DFT results

DFT (r2SCAN) gives niobium(IV) sulfide (NbS$_{2}$) (R-3m) (-1.5% biaxial strain in (0001), no Poisson relaxation) a DOS within ~0.2 eV of E$_{F}$ of 0.559 states/eV per atom and an average Fermi velocity of 4.656 10⁵ m/s. hybrid DFT (HSE06) predicts that NaLi2As (R3m) (on the lattice of NaLi2P) has a calculated band-gap energy of 0.88 eV. hybrid DFT (HSE06) predicts that YAgAs (P-6m2) (constrained to the YPdAs lattice) has a DOS within ~0.2 eV of E$_{F}$ of 0.434 states/eV per atom and an average Fermi velocity of 5.384 10⁵ m/s. vdW-DF2 gives Cu3Au-type Pt$_{3}$Mg a formation energy from the elements of -0.65 eV per atom. As measured, it has a formation enthalpy of -178 kJ/mol (at 298 K, by solution calorimetry). HSEsol gives PtNi$_{2}$Ge$_{3}$ (P4/mmm) a calculated band-gap energy of 0.00 eV. DFT (PBEsol) gives Sc$_{2}$InAuO$_{6}$ (P-1) (remark: doubtful: two programs disagree under PBEsol) an effective mass of electrons of 2.31 m_0. SevenNet-0 (machine-learned potential) gives Hf$_{6}$N$_{2}$O (P-31m) a softest optical mode frequency at q = 0 (negative if unstable) of 88.24 cm^-1. SevenNet-l3i5 (machine-learned potential) predicts that FeMnO$_{3}$ (R-3) has a softest optical mode frequency at q = 0 (negative if unstable) of -340.9 cm^-1. PET-MAD-S 1.6 (machine-learned potential) predicts that SrLi$_{6}$F$_{8}$ (R-3) has an arithmetic mean of the Voigt and Reuss shear moduli of 25.72 GPa, a polycrystalline Young's modulus (Hill) of 67.39 GPa, an elastic modulus C$_{11}$ of 100.8 GPa, an elastic modulus C$_{12}$ of 45.16 GPa, an elastic modulus C$_{13}$ of 38.60 GPa and an elastic modulus C$_{33}$ of 88.31 GPa. DFT (r2SCAN) gives BaSrGe (F-43m) (remark: doubtful) a m$_{h}$* (harmonic average over directions) of 0.652 m_0. SevenNet-0 (machine-learned potential) predicts that NaRhF₆ (#148) (-2.4% biaxial strain in the (0001) plane, other dimensions held) (remark: doubtful: it relaxed to a cell whose proportions differ from the given one's by over 8%) has a softest optical mode frequency at q = 0 (negative if unstable) of 51.12 cm^-1. B1WC gives c-boron monophosphide a calculated direct gap E$_{g}$,dir of 4.413 eV. In the lab, BP (F-43m) shows a smallest direct gap of 4.25 eV (film, photo- and electroreflectance). DFT (PBEsol) gives TiW (Fd-3m) (constrained to the VW lattice) (remark: without LO-TO splitting) a maximum zone-center phonon frequency (no LO-TO splitting) of 284 cm^-1. hybrid DFT (HSE06) predicts that Ga$_{3}$SiCN$_{3}$ (Pm) has a calculated band-gap energy of 3.87 eV. DFT (PBEsol) predicts that InZnAs$_{2}$ (P2/m) has a mean atomic volume of 20.8 Å³ per atom. hybrid DFT (HSE06) predicts that TiHf$_{3}$S$_{5}$Se$_{3}$ (P3m1) (remark: doubtful: it includes the strain energy of another functional's geometry) has a formation energy from the elements of -1.58 eV per atom.